{"compound": "Cu6Sn5", "space_group": "C2/c", "method": "r2SCAN", "density of states within about 0.4 eV of the Fermi energy [states/eV per atom]": 0.314}
{"compound": "Sc5Ge3", "space_group": "P63/mcm, no. 193", "system": "(0001) plane strained biaxially by +3%, remaining dimensions unchanged", "method": "HSE06", "remark": "doubtful: the average over energy may be far from the value at the Fermi level itself, and can even change the other way", "density of states within about 0.4 eV of the Fermi energy [states/eV per atom]": 0.455}
{"compound": "Zr4MoGa3", "space_group": "I4/mcm, no. 140", "system": "pressure: 8 GPa", "method": "r2SCAN+SOC", "density of states within about 0.4 eV of the Fermi energy [states/eV per atom]": 0.827}
{"compound": "Mo6C5", "space_group": "C2/m, no. 12", "method": "PBEsol", "density of states within about 0.4 eV of the Fermi energy [states/eV per atom]": 0.585, "arithmetic mean of the Voigt and Reuss shear moduli [GPa]": 127.5, "VRH Young's modulus [GPa]": 321.0, "ν_VRH": 0.258, "polycrystalline P-wave velocity [km s⁻¹]": 6.711, "v_t (polycrystal) [km s⁻¹]": 3.831}
{"compound": "Ba3MnSb2O6", "space_group": "P-3m1, no. 164", "system": "pressure: 6 GPa", "method": "LDA", "density of states within about 0.4 eV of the Fermi energy [states/eV per atom]": 0.192, "spin polarization near the Fermi level [%]": 17.83, "largest single-site spin moment (m_max) [μB]": 4.074}
{"compound": "MoCo2", "space_group": "I41/amd, no. 141", "method": "PBEsol", "density of states within about 0.4 eV of the Fermi energy [states/eV per atom]": 1.216}
{"compound": "In6NSb2PAs2", "space_group": "Cm, no. 8", "method": "TM", "density of states within about 0.4 eV of the Fermi energy [states/eV per atom]": 0.139}
{"compound": "La2NiAs", "space_group": "Pnma, no. 62", "method": "PBEsol", "density of states within about 0.4 eV of the Fermi energy [states/eV per atom]": 0.778, "arithmetic mean of the Voigt and Reuss shear moduli [GPa]": 31.08, "VRH Young's modulus [GPa]": 80.87, "ν_VRH": 0.301, "polycrystalline P-wave velocity [km s⁻¹]": 3.890, "v_t (polycrystal) [km s⁻¹]": 2.075}
{"compound": "Ga2AlN2As", "space_group": "P63mc, no. 186", "method": "rSCAN", "density of states within about 0.4 eV of the Fermi energy [states/eV per atom]": 0.150}
{"compound": "Zr3W3C5", "space_group": "Cm, no. 8", "system": "(001) in-plane biaxial strain of -2%", "method": "LAK", "density of states within about 0.4 eV of the Fermi energy [states/eV per atom]": 0.345}
{"compound": "Nb6Cr5Ni", "space_group": "Immm, no. 71", "system": "uniaxial strain ∥ [001]: -2.4%", "method": "HSE06", "density of states within about 0.4 eV of the Fermi energy [states/eV per atom]": 0.632, "strain energy per atom [meV per atom]": 3.686, "uniaxial stress σ (positive in tension) [GPa]": -3.229}
{"compound": "PuCu2Si2", "space_group": "I4/mmm, no. 139", "method": "r2SCAN", "density of states within about 0.4 eV of the Fermi energy [states/eV per atom]": 0.699, "largest single-site spin moment (m_max) [μB]": 4.893}
{"compound": "Ta4MoRuC2N4", "space_group": "Cm, no. 8", "system": "(001) in-plane biaxial strain of +1.5%", "method": "PBEsol", "density of states within about 0.4 eV of the Fermi energy [states/eV per atom]": 0.447, "strain energy per atom [meV per atom]": 6.930, "average in-plane stress (σ_xx + σ_yy)/2 (tensile > 0) [GPa]": 6.232}
{"compound": "Ta5NbMo6", "space_group": "Immm, no. 71", "system": "(100) in-plane biaxial strain of -3%", "method": "PBEsol", "density of states within about 0.4 eV of the Fermi energy [states/eV per atom]": 0.655, "strain energy per atom [meV per atom]": 36.45, "average in-plane stress (σ_xx + σ_yy)/2 (tensile > 0) [GPa]": -12.49}
{"compound": "SnNb3Se6Te2", "space_group": "P3m1, no. 156", "system": "pressure: 4.5 GPa", "method": "vdW-DF-cx", "density of states within about 0.4 eV of the Fermi energy [states/eV per atom]": 0.573}
{"compound": "NbSe2", "space_group": "P63/mmc", "method": "r2SCAN+rVV10", "density of states within about 0.4 eV of the Fermi energy [states/eV per atom]": 0.605}
{"compound": "Co2Cu4Al9", "space_group": "P-3m1, no. 164", "method": "LDA", "density of states within about 0.4 eV of the Fermi energy [states/eV per atom]": 0.238}
{"compound": "TaPt6Pb", "space_group": "Amm2, no. 38", "system": "(100) in-plane biaxial strain of +0.5%", "method": "HSE12", "density of states within about 0.4 eV of the Fermi energy [states/eV per atom]": 0.324}
{"compound": "Sc3IrZn2", "space_group": "I4/mmm, no. 139", "system": "(001) plane strained biaxially by +2%, remaining dimensions unchanged", "method": "PBEsol", "density of states within about 0.4 eV of the Fermi energy [states/eV per atom]": 0.612, "strain energy per atom [meV per atom]": 9.686, "average in-plane stress (σ_xx + σ_yy)/2 (tensile > 0) [GPa]": 4.562}
{"compound": "VSn2PtSe8", "space_group": "P-3m1, no. 164", "method": "LDA", "density of states within about 0.4 eV of the Fermi energy [states/eV per atom]": 0.366, "spin polarization near the Fermi level [%]": 51.93, "largest single-site spin moment (m_max) [μB]": 1.266}
{"compound": "VAu4", "space_group": "C2/m, no. 12", "system": "(001) in-plane biaxial strain of -0.8%", "method": "HSE06", "density of states within about 0.4 eV of the Fermi energy [states/eV per atom]": 0.228, "largest single-site spin moment (m_max) [μB]": 2.561, "strain energy per atom [meV per atom]": 1.031, "average in-plane stress (σ_xx + σ_yy)/2 (tensile > 0) [GPa]": -1.257, "experimental value": "unstrained VAu4 (I4/m): ordered moment 1 μB (for V, pulsed-field magnetization)"}
{"compound": "Sr2NiO2Br2", "space_group": "I4/mmm", "system": "spins ferromagnetic", "method": "OFR2", "density of states within about 0.4 eV of the Fermi energy [states/eV per atom]": 0.297, "spin polarization near the Fermi level [%]": -57.42, "largest single-site spin moment (m_max) [μB]": 0.911}
{"compound": "ordered Mg3Si0.5Ge1.5", "space_group": "Immm, no. 71", "method": "rSCAN", "density of states within about 0.4 eV of the Fermi energy [states/eV per atom]": 0.277}
{"compound": "CoAu3In3Sn", "space_group": "Pmm2, no. 25", "system": "ferromagnetic (010) sheets with alternating magnetization", "method": "optPBE-vdW", "density of states within about 0.4 eV of the Fermi energy [states/eV per atom]": 0.560, "largest single-site spin moment (m_max) [μB]": 0.581}